DFT results

| formula | space group | system | functional | remark | result | experiment |
|---|---|---|---|---|---|---|
| SrMg<sub>2</sub>N<sub>2</sub> | P4mm | -1.5% uniaxial strain along [100] | GGA-PBEsol | - | cell length c 5.709 Å; ρ<sub>calc</sub> 3.402 g/cc; average nearest-neighbour interatomic distance 2.141 Å; shortest N nearest-neighbour distance 2.023 Å; longest N bond length in the first coordination shell 2.225 Å; average lateral strain 0.222 % | - |
| ScInAlN<sub>3</sub> | C2/m | - | r²SCAN | - | calculated energy gap 2.32 eV | - |
| Cs<sub>3</sub>BiCl<sub>6</sub> | Fm-3m | - | TPSS | - | calculated energy gap 4.16 eV | - |
| Co<sub>3</sub>NiSi<sub>8</sub> | I4/mmm | -2% biaxial strain in the (001) plane | GFN1-xTB (tight binding) | - | volume 13.7 A^3/atom | - |
| goethite (HFeO<sub>2</sub>) | Pnma | - | SevenNet-0 (machine-learned potential) | - | volume 8.9 A^3/atom | volume 8.63 Å³/atom (273 K, diffraction) |
| TaNbP2 | Imm2 | +1% biaxial strain in the (100) plane | GGA-PBEsol | - | volume 15.7 A^3/atom | - |
| PbS<sub>2</sub>O<sub>5</sub> | P2<sub>1</sub>/c | +3% biaxial strain in the (001) plane | GGA-PBE | - | orientationally averaged effective hole mass (harmonic average) 1.721 m₀ | - |
| trigonal Se | P3221 | - | MACE-MPA-0+D3(BJ) (machine-learned potential) | doubtful: it relaxed to a cell whose proportions differ from the given one's by over 8%; without LO-TO splitting | maximum zone-center phonon frequency (no LO-TO splitting) 206 cm^-1 | highest zone-centre phonon 237 cm⁻¹ (Raman-active A1 mode) |
| VSSe | - | sheet, on the lattice of MoSSe | WC | - | largest atomic spin magnetic moment 0.799 μB | - |
| ordered Mg<sub>0.125</sub>Cd<sub>0.125</sub>Zn<sub>0.75</sub>O | Cm | - | GGA-PBEsol | - | shortest Cd nearest-neighbour distance 2.142 Å; longest Cd bond length in the first coordination shell 2.169 Å | - |
| hexagonal close-packed Ir | - | +2% biaxial strain in the (0001) plane, other dimensions held | r²SCAN | - | average nearest-neighbour interatomic distance 2.739 Å; shortest Ir nearest-neighbour distance 2.739 Å; longest Ir bond length in the first coordination shell 2.790 Å | - |
| Hf<sub>2</sub>Zr<sub>2</sub>VN<sub>5</sub> | R-3m | - | GGA-PBE | - | density of states within about 0.2 eV of the Fermi energy 0.409 states/eV per atom | - |
| Si<sub>3</sub>Ge<sub>2</sub>Sn | P3m1 | - | GFN1-xTB (tight binding) | - | elastic stiffness constant C<sub>44</sub> 24.80 GPa; Poisson's ratio (Voigt–Reuss–Hill average) 0.325; Vickers hardness predicted by an empirical model 4.032 GPa; polycrystalline longitudinal sound velocity 5.098 km/s; transverse sound velocity v<sub>t</sub> of the polycrystalline aggregate 2.594 km/s; Debye temperature from elastic constants 298.9 K | - |
| ordered Sn<sub>0.5</sub>Ge<sub>0.5</sub>Se<sub>0.5</sub>Te<sub>0.5</sub> | R3m | +3% uniaxial strain along [0001] | LDA | - | lowest optical phonon frequency at Γ (imaginary shown as negative) 67.37 cm^-1 | - |
| CuFeSe<sub>2</sub> | P3m1 | +1.5% biaxial strain in the (0001) plane | GGA-PBE | - | unit cell dimension a 3.964 Å; cell length c 6.449 Å; ρ<sub>calc</sub> 5.247 g/cc; average nearest-neighbour interatomic distance 2.388 Å; shortest Se nearest-neighbour distance 2.346 Å; longest Se bond length in the first coordination shell 2.453 Å | unstrained CuFeSe2 (eskebornite, Pm-3m): density 5.35 g/cm³ (directly measured) |
| SnTe | - | sheet, +1.5% uniaxial strain in its plane, at right angles to a shortest lattice vector, other dimensions held | HSE06@PBE | doubtful: the k-points may have missed a band edge, or a crossing of bands | electron affinity (EA) 3.26 eV | - |